Compound  Symmetry  Method  Result  measured
Na2Ti2Sb2O  I4/mmm, No. 139  vdW-DF-cx  spin contribution to the Ti magnetic moment 0.00 μB  -
tetragonal cerium dicarbide  -  r²SCAN  spin contribution to the Ce magnetic moment 0.73 μB  ordered moment = 1.74 μB (for Ce, at 5 K, by neutron diffraction, on a powder)
beta-potassium hexafluoroaluminate  I4/m, No. 87  B3LYP  computed Eg 8.8 eV  -
Na2Be4(B2O5)(BO3)2  P1, No. 1  r²SCAN  cohesive energy 6.19 eV atom⁻¹  -